First-principles data

| Formula | Space group | Case | Functional | Remark | Result | measured |
|---|---|---|---|---|---|---|
| trigonal Ge2Al2S5 | P-3m1 | - | HSE06 | - | DOS near EF (about ±0.2 eV) 0.022 states/eV per atom | - |
| hexagonal Lu3O | P63/mcm | keeping the Sc3O lattice | PBEsol | - | average nearest-neighbor distance 2.261 Å; average nearest-neighbor distance at the 2-coordinate Lu site 2.261 Å | - |
| cubic NbFe2Si | Fm-3m | - | PBEsol | - | B0 256 GPa | - |
| LaMoN3 | P21/m | -2% biaxial strain in the (001) plane | PBEsol | - | calculated band-gap energy 1.16 eV | - |
| hcp Rh | P63/mmc | - | r2SCAN+rVV10 | - | DOS near EF (about ±0.2 eV) 1.608 states/eV per atom | - |
| Cd3In | Pm-3m | - | PBEsol+D3(BJ) | - | DOS near EF (about ±0.2 eV) 0.349 states/eV per atom; average Fermi velocity 14.10 10⁵ m/s | - |
| WSSe | Pm | +1.5% uniaxial strain along [001] | HSE06@PBE | - | calculated band-gap energy 1.47 eV | WSSe (P3m1): optical gap = 1.89 eV (film, 1 layer, 4 K, reflectance contrast and photoluminescence) |
| orthorhombic TaW3Mo4Ru4Pt4 | Immm | (001) biaxial strain, ε = -1.5% | r2SCAN | - | a-axis length 7.706 Å; unit-cell parameter b 7.712 Å; lattice parameter c 7.935 Å; density 16.20 g/cm3; average nearest-neighbor distance 2.708 Å; minimum distance from W to its nearest neighbors 2.684 Å | - |
| orthorhombic Fe5Pt4Ni | Pmmm | - | r2SCAN+rVV10 | - | cell volume per atom 13.3 Å³/atom | - |
| tetragonal MnFePtNi | P4mm | - | r2SCAN | not the ground state | magnetization M 2.11 μ_B/atom | - |
| tetragonal KAlSe2 | I4/mcm | (001) biaxial strain, ε = +1.2% | HSE06 | - | a-axis length 8.218 Å; lattice parameter c 6.423 Å; density 3.431 g/cm3; average nearest-neighbor distance 2.615 Å; minimum distance from K to its nearest neighbors 3.211 Å; largest K–ligand distance in the first coordination shell 3.497 Å | - |
| rhombohedral In8NAs7 | R3 | shear strain of +3% between the [1-100] and [0001] directions | PET-MAD-S 1.6 (machine-learned potential) | - | ΔE vs. the undeformed cell 1.900 meV/atom; shear stress σs 0.845 GPa | - |
| Ag6Si | P4/mmm | - | r2SCAN | - | enthalpy of formation 0.12 eV/atom | - |
| trigonal LaPtSbO6 | P312 | (10-10) biaxial strain, ε = -0.8% | SevenNet-l3i5 (machine-learned potential) | - | ΔE vs. the undeformed cell 0.937 meV/atom; average in-plane stress (tensile positive) -1.303 GPa | - |
| triclinic C10H6S2 | P-1 | under 1.5 GPa | r2SCAN+D3(BJ) | - | CBM effective mass 1.27 m_e | - |
| orthorhombic Ti3TaC3 | Cmcm | - | r2SCAN+SOC | - | calculated band-gap energy 0.00 eV | - |
| Co3CuAl3 | R3m | - | PET-OMat-S (machine-learned potential) | - | lowest zone-centre optic mode frequency (negative when imaginary) 64.52 cm^-1 | - |
| cubic WCu7 | Fm-3m | keeping the WRh7 lattice | PBEsol+SOC | doubtful | DOS near EF (about ±0.2 eV) 1.029 states/eV per atom; maximum local spin moment 0.002 μ_B | - |
| trigonal LiTlTiF6 | P312 | (0001) biaxial strain, ε = +1.5% | SevenNet-0 (machine-learned potential) | - | ΔE vs. the undeformed cell 1.069 meV/atom; average in-plane stress (tensile positive) 0.668 GPa | - |
| MgAg2SiSSe3 | Cm | - | HSE06 | - | cell volume per atom 24.4 Å³/atom | - |
| alpha-boron oxide | P3121 | - | PBEsol | doubtful | harmonic average of the effective mass of holes over crystal directions 3.268 m_e | - |
| Hf2Te3SCl4 | Cm | - | rev-vdW-DF2 | - | harmonic average of the effective mass of holes over crystal directions 0.689 m_e | - |
| tetragonal Si3Ge2Sn | I-4m2 | - | OFR2 | - | cell volume per atom 22.8 Å³/atom | - |
| tetragonal AgGa6Sn | P4/mmm | - | PET-MAD-S 1.6 (machine-learned potential) | - | cell volume per atom 18.9 Å³/atom | - |